DFT results

compound  symmetry  case  theory  remark  result  lab value
CuMgZnTe3  C2/m  (001) surface  r2SCAN+rVV10  -  E_vac − EF 5.2 eV  -
Cs5HgCl4  P4/mmm, #123  -  r2SCAN+rVV10  the magnetic order is undecided  magnetic moment 0.0 μ_B/atom  -
GaAlSb2(11-26)  R3m, #160  -  r2SCAN meta-GGA  -  surface energy per unit area 0.7 J/m²  -
Cs3KAu4  P4/mmm  -  r2SCAN+rVV10  with spin-orbit coupling  decomposition energy ΔEd (compound minus competing phases) 35 meV per atom  -
Ag2CdSiSeS3  Cm, #8  -  HSE06 hybrid DFT  -  magnetic moment 0.0 μ_B/atom  -
In2AlN3  Imm2, #44  -  r2SCAN+rVV10  -  K0 164 GPa  -
IrSiTe  P21/c  (100) surface  r2SCAN+rVV10  -  surface energy per unit area 1.0 J/m²  -
Y3SbO6  Ibca, #73  -  HSE06 hybrid DFT  -  E_form -3.0 eV per atom  -
MnRh2Ir2Ga3  F-43m, #216  -  r2SCAN meta-GGA  -  calculated density 12.91 g/cm3; decomposition energy ΔEd (compound minus competing phases) -4 meV per atom; atomisation energy per atom 5.23 eV per atom; density of states at the Fermi energy 0.16 per eV per atom  -
bismuth trioxide (Bi2O3)  P2/c, #13  -  r2SCAN+D4  -  cell volume per atom 16 Å^3/atom  Bi2O3 (P-421c): volume 16.91 Å³/atom (diffraction)
Mg2HgSe2  P3c1  (10-10) surface  r2SCAN+rVV10  -  surface energy per unit area 0.3 J/m²  -
lead aluminate (PbAl2O4)  Cm, #8  -  a fit to the RPA's screening (on r2SCAN's bands)  -  range-separation parameter 1.30 Å⁻¹  -
strontium nickel niobate (Sr3NiNb2O9)  P-3c1, #165  -  r2SCAN meta-GGA  -  weighted surface energy γ̄ (Wulff shape) 1.25 J/m²; flatness of the crystal's equilibrium form 1.02; elongation of the equilibrium morphology 1; E_f of a 5 nm nanoparticle -2.842 eV per atom  -
Dy2NF2  P-3m1  -  r2SCAN+rVV10  -  E_form -3.2 eV per atom  -
Ni9Sn4Te8  P63/mmc  (0001) surface  the study of adsorption in HSE06 (starting from r2SCAN's structures)  -  adsorption energy E_ads of COOH calculated with the HSE06 hybrid functional -0.77 eV; adsorption energy E_ads of HCOO calculated with the HSE06 hybrid functional -0.98 eV; HSE06-calculated ΔΔE_ads(COOH − HCOO) 0.21 eV  -
Sc5Ge4  P41212  -  r2SCAN meta-GGA  -  calculated density 4.83 g/cm3; decomposition energy ΔEd (compound minus competing phases) -6 meV per atom; atomisation energy per atom 4.89 eV per atom; density of states at the Fermi energy 0.41 per eV per atom  -